With DFT-r2SCAN, we obtain for TlC₃H₂Se (space group P1̄, no. 2) a stiffness coefficient c44 of 7.6 GPa, a stiffness coefficient c55 of 4.7 GPa, a stiffness coefficient c66 of 8.7 GPa, a stiffness coefficient c14 of -1.5 GPa, a stiffness coefficient c15 of -0.5 GPa and a stiffness coefficient c16 of 0.1 GPa. Calculations on SrCeInBr6 (space group P-31c) with r²SCAN+U yield a ΔE to next VB (same spin) of 0.00 eV and a separation of the valence-band edges of the two spin channels of 0.20 eV. With r²SCAN shifted to the HSE06 gap, we obtain for LiClO₄·H₂O (space group C2/c, no. 15) a 589 nm refractive index along an indicatrix axis inclined at 40° to a of 1.56, an index of refraction along b at a wavelength of 589 nm of 1.58 and a refractive index (589 nm, 18° from c) of 1.58. Calculations on Ni₉TaHf₂ (space group P4/mmm, no. 123) with DFT-r2SCAN yield a product of resistivity and electron mean free path along the least favourable axis of 29.7 ×10⁻¹⁶ Ω m². Calculations on Sn₃AuLa₂ (space group Fmmm, no. 69) with DFT-r2SCAN yield a Fermi-level density of states g(EF) in the presence of SOC of 0.39 per eV per atom. Calculations on SnGaSr (space group P6₃/mmc, no. 194) with DFT-r2SCAN yield a mean Bader basin volume V_Bader of Sr of 20.7 Å3, a mean Bader basin volume V_Bader of Ga of 25.1 Å3 and a mean Bader basin volume V_Bader of Sn of 39.4 Å3. With DFT-HSE06, we obtain for Ce₂LaRb₃S₆ (space group C2/m, no. 12) a computed Eg of 2.99 eV. Calculations on Rb2AuCl (space group Cmcm) with DFT-HSE06 yield a computed Eg of 0.66 eV. Calculations on NiPt3 (space group Pnma) with DFT-HSE06 yield a computed Eg of 0.00 eV. With r²SCAN+rVV10, we obtain for AgRb₃Cs₄Cl₈ (space group C2/m, no. 12) a per-atom electron population of the occupied Cs(5p) states of 6.0, an occupied Cs 5p band center relative to the valence band maximum of -7.04 eV, a per-atom electron population of the occupied Rb(4p) states of 6.0, an occupied Rb 4p band center relative to the valence band maximum of -9.18 eV, a per-atom electron population of the occupied Ag(4d) states of 10 and an occupied Ag 4d band center relative to the valence band maximum of -1.27 eV. Calculations on Co₂CdBr₆ (space group C2/m, no. 12) with r²SCAN+U+rVV10 yield a V/N of 29.4 A^3/atom. With DFT-r2SCAN, we obtain for Ti8GeSi7 (space group P-1) a per-atom electron population of the occupied Si(3p) states of 3.0 and a band center ε_3p − EF of occupied Si states of -3.97 eV. Calculations on WTi₃C₄ (space group R3̄m, no. 166) with DFT-r2SCAN yield a Fermi-level density of states of 0.23 per eV per atom. With r²SCAN+U, we obtain for langasite-type NbFe₃Sr₃Si₂O₁₄ an average spin moment per Fe atom including induced moments of 5 Bohr magnetons. With r²SCAN+rVV10, we obtain for C₁₀H₁₂BrNO₃S (space group P2₁, no. 4) a V/N of 10.1 A^3/atom. With DFT-r2SCAN, we obtain for LiC₆ (space group P6/mmm, no. 191) (remark: metallic, and in good metals electrons carry most of the heat) an electron thermal conductivity ke at 300 K (WF law) of 220 W/mK, a B/G ratio of 1.28, a speed of sound (longitudinal) of 12.2 km s⁻¹, a transverse speed of sound of 7.53 km s⁻¹, a mean sound speed of 8.31 km s⁻¹, a θ_Debye of 1214 K and a minimum lattice thermal conductivity of 3.7 W/mK. In the lab, it shows a Debye temperature of 590 K (calorimetric, low-temperature specific heat).